| Compound | Space group | System | Method | Result | lab value |
|---|---|---|---|---|---|
| NiAs-type MnSb | P63/mmc | -2% biaxial strain in the (0001) plane | SevenNet-0 (machine-learned potential) | cell volume per atom 19.6 Å³ per atom | unstrained MnSb (P63/mmc): volume = 21.42 Å³/atom (diffraction) |
| tetragonal CsI<sub>3</sub>Pb | - | +2% biaxial strain parallel to (001), zero out-of-plane strain | PBE | m<sub>h</sub>* (harmonic average over directions) 0.238 mₑ; E(ε) − E(0) 3.620 meV per atom; ⟨σ<sub>∥</sub>⟩ (tension positive) 0.555 GPa | - |